How well do first-principles methods describe 6H-Ba3SmRu2O9?

Volume
- calculated, r2SCAN: 14.98 Å³/atom
- lab: 14.85 Å³/atom (diffraction)
- lab: 14.79 Å³/atom (diffraction)